## cubic BaTiO3 in Pm-3m, started as Pm-3m
DFT-LDA results
V/N: 12 A^3/atom
expt.: volume 12.86 Å³/atom (diffraction)